Lu2ScAlO6 in P2_1/c by HSE06 hybrid DFT → electronic permittivity 3.92, lowest optical vibration at Γ 85 cm⁻¹, highest vibration at Γ, with the longitudinal shift 733 cm⁻¹
MgAlSbTe in P3m1 by DD-RSH-CAM with spin-orbit coupling → computed band gap 2.1 eV
zinc silicon diphosphide (010) in Pna2_1, same orientation, cut at a different position by r2SCAN meta-GGA → surface energy 0.9 J/m2
Ti3SbN in Pm-3m by r2SCAN meta-GGA → formation energy -1.0 eV/atom
Sc6B8NF in R3m by r2SCAN meta-GGA → bulk modulus 159 GPa
AlGeO2(AsO4) in P1 by r2SCAN meta-GGA → bulk modulus 37 GPa
BiAsO3 in P21212, (110) surface by r2SCAN meta-GGA → surface energy 0.1 J/m2
ThZr2N4 (001) in Cmcm by r2SCAN meta-GGA → surface energy 1.6 J/m2
HfTiGe2AsTe in P4/nmm by r²SCAN+rVV10 → bulk modulus 67 GPa
MoSb2S in P-1 by r2SCAN meta-GGA → density 6.31 g/cm³, energy above competing phases -24 meV/atom, cohesive energy 3.82 eV/atom, states at Fermi level 0.20 per eV per atom
SrNi2B2C in I4/mmm by r2SCAN meta-GGA → density 5.72 g/cm³, energy above competing phases 82 meV/atom, cohesive energy 5.46 eV/atom, states at Fermi level 0.32 per eV per atom
scandium orthovanadate in C2/m by r2SCAN meta-GGA → shear modulus 48 GPa, Young's modulus 129 GPa
CsY2Hf3N6 in P-3m1 by r2SCAN meta-GGA → computed band gap 0.0 eV
TlMg2AlTe4 in I-42m by HSE06 hybrid DFT → computed least direct gap 2.30 eV, computed band gap with spin-orbit coupling 1.58 eV
carborundum in P3m1 by HSE06 hybrid DFT → computed least direct gap 3.52 eV; vs lab value: SiC (3C, F-43m): smallest direct gap = 6.0 eV (298 K)
Hf5W3O19 in C2 by r2SCAN meta-GGA → net magnetic moment 0.0 μB/atom
LaSc3O5 (130) in Cmcm by r2SCAN meta-GGA → surface energy 1.0 J/m2
lanthanum trifluoride in P6_3/mmc by r2SCAN meta-GGA → volume 14 Å³/atom; vs lab value: volume = 13.70 Å³/atom (diffraction)
CsOH·3H2O in P2_1/c by r²SCAN+rVV10 → net magnetic moment 0.0 μB/atom
Mg7Zn8AlOF31 in Cmm2 by HSE06 hybrid DFT → computed band gap 5.0 eV
CsK2Sb in F-43m by HSE06+D3 → computed least direct gap 1.76 eV, computed band gap with spin-orbit coupling 1.19 eV, density 3.56 g/cm³, energy above competing phases 109 meV/atom; vs lab value: CsK2Sb (cubic, Fm-3m): band gap = 1.0 eV (p-type photocathode)
Li8NbO6 in P-1 by r2SCAN meta-GGA → shear modulus 67 GPa, Young's modulus 166 GPa
MnTa3S6 in Cmc2_1 by r²SCAN+rVV10 → largest atomic moment 4.03 μB, magnetisation 0.00 T, size of the spin polarisation at Fermi level 0.00 %, lead of parallel spins over the best other order -6.3 meV per magnetic atom
TiNb7N12 in Pm, compare: mixture by RPBE → volume in RPBE 10.11 Å³ per atom, formation energy in RPBE -0.751 eV per atom